First-principles data

MEAM (force field) gives cubic MnFe₃ in Pm-3m, No. 221 (under biaxial strain of +1% in the (001) plane) a volume of 12.0 Å³/atom.
PBE gives a sheet of C (-0.5% uniaxial strain in its plane, at right angles to a shortest lattice vector) (remark: doubtful: the k-mesh, or the interpolation on it, may be too coarse; without LO-TO splitting) a highest zone-center phonon of 1595 cm-1.
r2SCAN gives monoclinic Ta₂WMoS₈ in Cm, No. 8 ([010]–[100] shear strain: +4.5%) a density of states within about 0.4 eV of the Fermi level of 0.386 states/eV per atom.
RPBE predicts that orthorhombic HfNbTi₂Si₄ in Pmmm, No. 47 (remark: doubtful: it includes the strain energy of another functional's geometry) has a formation energy of -0.40 eV/atom.
PBEsol gives monoclinic Ta₆WSi₇ in C2/m, No. 12 a formation energy of -0.16 eV/atom.
MACE-MPA-0 (machine-learned potential) gives cubic Laves phase ZrV₂ (under biaxial strain of +1.2% in the (001) plane) an energy relative to the unstrained cell of 1.333 meV/atom and a mean in-plane stress, positive in tension of 1.047 GPa.
PBE predicts that tetragonal Fe in I4/mmm, No. 139 has a volume of 10.8 Å³/atom. In the lab, Fe (Im-3m) shows a volume of 11.70 Å³/atom (8 K, diffraction).
PET-OMat-S (machine-learned potential) predicts that tetragonal TaNbC₂ in P4/mmm, No. 123 (P = 10 GPa) has a volume of 11.0 Å³/atom.
HSE06@PBE gives trigonal InGaSeTe in P3m1, No. 156 ([11-20]–[1-100] shear strain: +5.4%) a theoretical smallest direct gap of 0.815 eV.
PET-MAD-S 1.6+D3(BJ) (machine-learned potential) predicts that rhombohedral Na₅Cl₄Br in R-3m, No. 166 (under biaxial strain of +1.2% in the (0001) plane) has an energy relative to the unstrained cell of 0.875 meV/atom and a mean in-plane stress, positive in tension of 0.518 GPa.
PBEsol gives glaserite-type K₃NaSe₂O₈ (-3% strain applied along the [1-100] axis) a lowest optical phonon at the zone centre (negative if imaginary) of 28.18 cm⁻¹, a mean electronic relative permittivity of 2.577 and a long-wavelength refractive index (mean over directions) of 1.605.
WC predicts that orthorhombic ScVGe₄ in F222, No. 22 has a density of states within about 0.2 eV of the Fermi level of 0.427 states/eV per atom.
PBE0 predicts that hexagonal CdTe has a theoretical band gap of 1.96 eV. In experiments on CdTe (P63mc), the band gap is 1.47 eV (film, UV-Vis absorption).
PBEsol gives hexagonal TiMoN₂ in P-6m2, No. 187 a density of states within about 0.2 eV of the Fermi level of 0.346 states/eV per atom and a mean Fermi velocity of 2.081 10⁵ m/s.
PET-OMAD-S (machine-learned potential) predicts that orthorhombic NbWV₂Ge₈ in Pmmm, No. 47 has a formation energy of -0.20 eV/atom.
PET-OMat-S (machine-learned potential) gives rhombohedral Ni₄SiGe₃ in R3, No. 146 a formation energy of -0.21 eV/atom.
PET-OMat-S (machine-learned potential) gives Ta2NbGe6 in C222 (+3% biaxial strain in the (010) plane) a volume of 17.2 Å³/atom.
r2SCAN predicts that monoclinic W₃Mo₂N₅ in Cm, No. 8 (under biaxial strain of -0.5% in the (100) plane) has a longest distance from N to its first shell of neighbours of 2.244 Å and a strain normal to the (100) plane of 0.480 %.
PBE gives monoclinic Cd₄HfSnO₈ in P2/m, No. 10 (under biaxial strain of +0.5% in the (010) plane) a longest distance from Cd to its first shell of neighbours of 2.705 Å and a strain normal to the (010) plane of -0.309 %.
PBEsol predicts that triclinic K₂SnSe₃ in P-1, No. 2 has an electron effective mass of 0.33 m_e.
PBE+D3(BJ) predicts that monoclinic CaMgCd₂Cl₈ in P2/m, No. 10 has an electron effective mass of 0.46 m_e.
LDA predicts that Ag3CuCo2Sn2 in P-4m2 has a theoretical band gap of 0.00 eV.
PBEsol predicts that tetragonal RbH₈InN₄ in P4/n, No. 85 (under biaxial strain of -0.75% in the (001) plane) has a lattice constant a of 7.534 Å, a lattice constant c of 5.453 Å, a density of 2.837 g/cm³, a mean distance to the nearest neighbour of 1.244 Å, a shortest distance from H to its first shell of neighbours of 1.028 Å and a longest distance from H to its first shell of neighbours of 1.030 Å.
PBEsol gives monoclinic BaSrCd₄Si₄ in Cm, No. 8 (under biaxial strain of +1% in the (001) plane) an energy relative to the unstrained cell of 1.606 meV/atom and a mean in-plane stress, positive in tension of 1.173 GPa.